Calculated properties

compound; space group; case; measured; method; result
CdMg4S5; R3m; -; -; PBEsol; lowest optical-branch frequency at the BZ center (negative for an imaginary mode) 38.38 cm⁻¹
Ru; -; (0001) in-plane biaxial strain of +0.5%; -; optB88-vdW; lowest optical-branch frequency at the BZ center (negative for an imaginary mode) 185.7 cm⁻¹
rock-salt InN; Fm-3m; -0.8% uniaxial strain along [001]; -; PBE; lowest optical-branch frequency at the BZ center (negative for an imaginary mode) 239.1 cm⁻¹
SnSiGe2; P-4m2; -3% uniaxial strain along [100], other dimensions held; -; PET-MAD-S 1.6 (machine-learned potential); lowest optical-branch frequency at the BZ center (negative for an imaginary mode) 72.31 cm⁻¹
rock-salt MgSe; Fm-3m; [110] axis strained uniaxially by +0.75%; "unstrained MgSe (rock salt, Fm-3m): refractive index 2.44 (at 589 nm); unstrained MgSe (rock-salt, Fm-3m): electronic permittivity 5.95"; r²SCAN; "lowest optical-branch frequency at the BZ center (negative for an imaginary mode) 176.2 cm⁻¹; ε∞ (isotropic average) 5.758; static refractive index n(0) averaged over directions 2.400"
NbWO5; Pmc21; -; -; PET-OMAD-S (machine-learned potential); lowest optical-branch frequency at the BZ center (negative for an imaginary mode) 57.72 cm⁻¹
BaGeHSc; P-6m2; -; -; PBEsol; lowest optical-branch frequency at the BZ center (negative for an imaginary mode) 97.90 cm⁻¹
MoSSe; -; sheet, +2% biaxial strain in its plane; -; vdW-DF-cx; lowest optical-branch frequency at the BZ center (negative for an imaginary mode) 199.6 cm⁻¹
CuCd2Zn3O6; P3m1; -; -; PET-OMat-S (machine-learned potential); lowest optical-branch frequency at the BZ center (negative for an imaginary mode) 34.64 cm⁻¹
YSc; P-6m2; +2.4% biaxial strain in the (0001) plane; -; PET-MAD-S 1.6 (machine-learned potential); lowest optical-branch frequency at the BZ center (negative for an imaginary mode) 111.3 cm⁻¹
hcp Ni; P6_3/mmc; (11-20) in-plane biaxial strain of -0.8%; -; ADP (force field); lowest optical-branch frequency at the BZ center (negative for an imaginary mode) 141.7 cm⁻¹
PtS2; P-3m1; -; -; PBE+D3(BJ); lowest optical-branch frequency at the BZ center (negative for an imaginary mode) 293.9 cm⁻¹
MoSe2Te2W; P3m1; (0001) in-plane biaxial strain of +1.5%; -; PBE+D3(BJ); lowest optical-branch frequency at the BZ center (negative for an imaginary mode) 28.55 cm⁻¹
N4NbTa3; Pmm2; -; -; PET-OMat-S (machine-learned potential); lowest optical-branch frequency at the BZ center (negative for an imaginary mode) 141.9 cm⁻¹
rutile TiO2; P42/mnm; -0.5% biaxial strain in the (001) plane; "unstrained TiO2 (P42/mnm): electronic permittivity 6.34 (average over crystal directions); unstrained TiO2 (rutile, P42/mnm): refractive index 2.62 (smaller of the two principal indices)"; PBEsol; "lowest optical-branch frequency at the BZ center (negative for an imaginary mode) 86.83 cm⁻¹; ε∞ (isotropic average) 7.984; static refractive index n(0) averaged over directions 2.825"
GaBP2; P-4m2; -; -; LDA; lowest optical-branch frequency at the BZ center (negative for an imaginary mode) 162.0 cm⁻¹